When TaNbN (#156) is calculated with PET-OMat-S (machine-learned potential), the B_0 is 235 GPa.

We ran PBEsol on Ba (#225) and found that its B_0 is 8 GPa. When Ba (Im-3m) is measured, the bulk modulus is 9.3 GPa (quoted experiment).

We ran PBEsol on PtRuAgAl (F-43m) and found that its B_0 is 206 GPa.

When W (#229) is calculated with PBEsol, the B_0 is 327 GPa. Measurements on W (Im-3m) find a bulk modulus of 311.5 GPa.

We ran PBE on c-BN and found that its B_0 is 371 GPa. Experiment gives it a bulk modulus of 400 GPa (zinc blende, Brillouin scattering).

We ran PBEsol on Be (P63/mmc) (at 6 GPa) and found that its B_0 is 144 GPa. Measurements on Be (P63/mmc) at ambient pressure find a bulk modulus of 114 GPa (isotropic).

When LiH (Fm-3m) is calculated with PET-OMAD-S (machine-learned potential), the B_0 is 37 GPa. Measurements on it find a bulk modulus of 31.67 GPa (single crystal, 298 K, natural Li isotopes, adiabatic).

When HfSiO (#129) is calculated with PBEsol, the B_0 is 191 GPa.

When Ti2O3 (P-3m1) is calculated with PBEsol, the B_0 is 61 GPa. In experiments on Ti2O3 (R-3c), the bulk modulus is 207.6 GPa (adiabatic).

We ran PBEsol on alpha-GeTe (#160) (-1.2% biaxial strain in the (0001) plane) and found that its B_0 is 46 GPa. Experiment gives unstrained GeTe (R3m) a bulk modulus of 36.7 GPa (resonant ultrasound spectroscopy at room temperature).

When RbO3I (#160) is calculated with r2SCAN, the B_0 is 28 GPa.

We ran PET-OMAD-S (machine-learned potential) on TiNbC (#156) (remark: doubtful: the cell is unstable against strain in DFT) and found that its B_0 is 163 GPa.

When HfNb3N4 (P-6m2) is calculated with PBEsol, the B_0 is 324 GPa.

We ran PBEsol on Sc2AgRh (P4/mmm) and found that its B_0 is 121 GPa.

We ran PBE+D3(BJ) on orthorhombic SiS2 (+1.2% biaxial strain in the (100) plane) and found that its B_0 is 16 GPa.

When Rb4IBr3 (#221) is calculated with PET-OMAD-S (machine-learned potential), the B_0 is 13 GPa.

We ran PBEsol on B2 TiOs and found that its B_0 is 267 GPa.

When wurtzite InN (P63mc) (+1% uniaxial strain along [0001]) is calculated with PBEsol, the B_0 is 132 GPa. When unstrained InN (wurtzite, P63mc) is measured, the bulk modulus is 139 GPa (from measured elastic constants).

We ran MACE-MPA-0 (machine-learned potential) on TiTaCN (#123) and found that its B_0 is 309 GPa.

We ran PBEsol on SrPbSe2 (#123) and found that its B_0 is 49 GPa.

We ran PET-OMAD-S (machine-learned potential) on Rh3Cu (#187) and found that its B_0 is 249 GPa.

When TiSi (#225) is calculated with optB88-vdW, the B_0 is 114 GPa.

We ran r2SCAN on LaCd2Ge2 (#164) and found that its B_0 is 63 GPa.

When zinc-blende AlP (F-43m) is calculated with PBEsol, the B_0 is 87 GPa. Experimentally, AlP (F-43m) has a bulk modulus of 95 GPa.